First-principles data

1. orthorhombic Ba$_{3}$Cu$_{2}$O$_{5}$ [Immm]: PBEsol+DMFT largest persistent d-electron local moment in the paramagnet 0.152 Bohr magnetons, maximum equal-time d-shell moment 0.699 Bohr magnetons, quasiparticle mass enhancement 1.393
2. trigonal Cd$_{3}$Hg$_{3}$S$_{2}$Te$_{4}$ [P3m1]: GGA-PBEsol lowest optical phonon frequency at Γ (imaginary shown as negative) 17.88 cm-1
3. trigonal YLuSc$_{2}$O$_{6}$ [P$\bar{3}$m1]: HLE16 conduction-band effective mass 1.17 m_0
4. N [R-3c], +3.6% shear strain between [1-100] and [11-20]: DD-RSH-CAM calculated VBM–CBM gap 14.9 eV [experiment: N2 (Pa-3): optical gap = 8.5 eV (film, 6 K, VUV absorption)]
5. Sc2ZnSb4 [P-4m2], +1.6% biaxial strain in the (001) plane, other dimensions held: r²SCAN (remark: doubtful) strain energy E$_{s}$ 6.773 meV per atom
6. tetragonal TiTaO$_{4}$ [I$\bar{4}$m2]: LDA near-Fermi-level density of states (DOS, window half-width ≈ 0.2 eV) 0.743 states/eV per atom, spin polarisation of the electronic states near the Fermi level 83.07 %, largest on-site spin moment 0.545 Bohr magnetons
7. tetragonal HfTiMoCo [P4mm]: GGA-PBEsol a-axis length 3.127 Å, c 6.218 Å, D$_{calc}$ 10.41 g/cc, mean nearest-neighbour distance 2.667 Å
8. monoclinic C$_{3}$H$_{5}$N$_{3}$O$_{4}$ [Cc], 6 GPa: DD-r2SCANH calculated minimum vertical band gap 6.313 eV
9. tetragonal La$_{2}$PdPtGe$_{2}$N$_{2}$ [P$\bar{4}$m2], uniaxially strained by -0.8% along [110]: r²SCAN near-Fermi-level density of states (DOS, window half-width ≈ 0.2 eV) 0.392 states/eV per atom, strain energy E$_{s}$ 0.391 meV per atom, uniaxial stress (tension positive) -0.939 GPa
10. chalcopyrite silver gallium ditelluride: HSE calculated VBM–CBM gap 1.2 eV [experiment: band gap = 1.32 eV (chalcopyrite, direct)]
11. orthorhombic CaLuSi$_{2}$ [Amm2]: r²SCAN transverse sound velocity v$_{t}$ of the polycrystalline aggregate 3.299 km/s, elastic-constant Debye temperature T$_{D}$ 390.0 K
12. triclinic C$_{6}$H$_{8}$Al$_{2}$O$_{4}$ [P$\bar{1}$]: rVV10 (remark: doubtful) m$_{h}$* (harmonic average over directions) 1.244 m_0
13. trigonal TiMnTe$_{4}$ [P$\bar{3}$m1], biaxially strained by +3% in the (0001) plane: LDA net magnetic moment μ 0.4 μ_B/atom
14. tetragonal LaCrCl$_{2}$F$_{4}$ [I4/mmm], biaxially strained by +2% in the (001) plane: HSE12s net magnetic moment μ 0.4 μ_B/atom
15. triclinic C$_{16}$H$_{16}$N$_{2}$S$_{4}$ [P$\bar{1}$]: rVV10 (remark: doubtful) m$_{h}$* (harmonic average over directions) 6.726 m_0
16. orthorhombic MnPtCo$_{3}$Ni$_{3}$ [Amm2]: GGA-PBEsol net magnetic moment μ 1.3 μ_B/atom